Crystal, Space group, System, Functional, Remark, Result, experiment
BiSbSe3, -, sheet, LAK, -, valence band maximum below the vacuum level 5.77 eV, -
CuO, "P4_2/mmc, No. 131", -, GGA-PBE, -, atomic volume 11.2 Å³ per atom, CuO (C2/c): volume 10.11 Å³/atom (diffraction)
ScSbSeTe2, R3m, -, PET-OMat-S (machine-learned potential), doubtful: it includes the strain energy of another functional's geometry, enthalpy of formation -0.74 eV per atom, -
MoWTa, "P3m1, No. 156", "neutral missing Mo atom, relative to the pure elements, supercell of 27 atoms", GGA-PBE, doubtful, E_form 3.98 eV, -
ordered Hf0.2Ti0.8N(001) slab, "Immm, No. 71", 22.9 Å slab, GGA-PBEsol, -, vacuum work function 3.09 eV, -
rhombohedral Bi, R-3m, "(10-11) surface, 15.1 Å film", BLYP, doubtful, average DOS within approximately ±0.2 eV of the Fermi level 0.216 states/eV per atom, -
Cr, -, "(001) thin film, thickness of about 10 Å, with substitution of the outermost Cr by Co", GGA-PBE, -, vacuum work function 4.39 eV, -
GaLiSSe, "Pmn2_1, No. 31", -, BLYP, doubtful: it includes the strain energy of another functional's geometry, enthalpy of formation -0.92 eV per atom, -
perovskite NiKF3, -, "Au on the Ni site, 1 in every 6 substituted", r2SCAN meta-GGA, -, net μ_spin per cell 1 μ_B; highest spin magnetic moment among all atomic sites 1.743 μ_B, -
MnNiP, Pnma, "(010) surface, 5.2 Å film", GGA-PBE, -, surface formation energy 1.67 J m⁻², -
Hf2CSn MAX phase, P63/mmc, "Al substituting for Sn, 1 in 8", r2SCAN meta-GGA, -, average DOS within approximately ±0.4 eV of the Fermi level 0.328 states/eV per atom, -
rock-salt AgCl, Fm-3m, -, GGA-PBE, -, longitudinal sound velocity vl (polycrystalline) 3.080 km/s; vt (polycrystal) 1.119 km/s; Debye characteristic temperature from elastic data 135.1 K, "longitudinal speed of sound 3.114 km/s (rock salt, 295 K, Hill average of single-crystal elastic constants, ultrasonic pulse), transverse speed of sound 1.206 km/s (rock salt, 300 K, Hill average of single-crystal constants, ultrasonic pulse), Debye temperature 183 K (298 K, calorimetric, room temperature fit)"
CSi7(010) slab, "Cm, No. 8", 7.3 Å slab, GGA-PBEsol, -, calculated bandgap 0.00 eV, -
alpha-ThSi2-type LaSi2(100) slab, -, 4.3 Å slab, DFT-LDA, -, vacuum work function 3.21 eV, -
B2CTe, "R3m, No. 160", "Se on the Te site, 1 in every 7 substituted", rVV10, doubtful, ΔE_sub -1.99 eV, -
W2Ta(001) slab, "Fmmm, No. 69", 13.5 Å slab, EAM (force field), -, surface formation energy 2.52 J m⁻², -
Ag2P2Te3S3, Cm, -, GGA-PBE, -, enthalpy of formation 0.00 eV per atom, -
Zn5S3SeTe, Imm2, "(100) surface, 7.9 Å film", LAK, -, valence band maximum below the vacuum level 5.31 eV, -
Co2Fe3, -, "(0001) thin film, ~8 Å slab cut parallel to {111} of the cubic parent structure, with Ni occupying the outermost Co sites", GGA-PBE, -, calculated bandgap 0.00 eV, -
WMoN2, Imm2, "(100) surface, 8.5 Å film", SevenNet-l3i5 (machine-learned potential), -, surface formation energy 1.64 J m⁻², -
fcc Cu(111) slab, -, 16.5 Å slab, PBE+D3, -, vacuum work function 4.83 eV, "work function 4.89 eV (fcc, single crystal, (111) face)"
cubic ZrN, -, -, GGA-PBE, doubtful: it includes the strain energy of another functional's geometry, enthalpy of formation -1.75 eV per atom, formation enthalpy -87 kcal/mol (298 K)
TiZr2HfO8, "I-4, No. 82", "Sb on the Ti site, 1 in every 4 substituted", r2SCAN meta-GGA, -, unit-cell edge length a 5.050 Å; lattice constant c 10.46 Å; mean dopant–neighbour distance over the 4 closest atoms 2.015 Å; ΔV_atom/V_atom 1.122 %, -
TaSbNbAsO10, "Amm2, No. 38", -, GGA-PBE, -, ω_max(Γ) of the simulation cell 943.6 cm^-1, -
fcc Pd(111) slab, -, 11.2 Å slab, GGA-PBEsol, -, average DOS within approximately ±0.2 eV of the Fermi level 2.241 states/eV per atom, -
AlIn2Sb3(100) slab, "I-4m2, No. 119", 4.5 Å slab, r2SCAN meta-GGA, -, surface formation energy 0.43 J m⁻², -
ordered Ga0.5Al1.5O3, "R3, No. 146", -, SevenNet-l3i5 (machine-learned potential), -, enthalpy of formation -2.71 eV per atom, -
sudburyite (PdSb), "P6_3/mmc, No. 194", "(10-10) face, 10.5 Å slab", DFT-LDA, -, calculated bandgap 0.00 eV, "bulk PdSb (B8_1, P63/mmc): band gap 0 eV (a metal, no gap)"
ordered InSe0.5S0.5, "Cm, No. 8", "isolated sheet, 1 ML", r²SCAN+rVV10, -, cleaving energy 0.24 J m⁻², -
RhPt, R-3m, -, PET-MAD-S 1.6 (machine-learned potential), -, atomic volume 14.6 Å³ per atom, -
WMoS2Se2, Cm, "sheet, 1 layer", PBE+D3(BJ), -, CBM depth below vacuum 3.75 eV, -
NbAs2(100) slab, "C2/m, No. 12", 4.0 Å slab, DFT-LDA, -, surface formation energy 1.37 J m⁻², -